1. GdNi (space group #194): PBE magnetization M 3.65 μB per atom; vs experiment: GdNi (Cmcm): saturation moment per atom = 3.7 μB (bulk magnetization)
2. PtTeSe (space group P3m1): r2SCAN+D4 ρ$_{calc}$ 9.75 g/cm^3, energy above the convex hull of competing phases 16 meV per atom, N(E$_F$) 0.29 per eV per atom
3. TlAs$_3$O$_8$ (space group #147): r2SCANh heat of formation -1.23 eV/atom
4. Rb$_2$CuVS$_4$ (space group #70): r²SCAN atomic volume 26.9 Å^3/atom; vs experiment: volume = 26.55 Å³/atom (293 K, diffraction)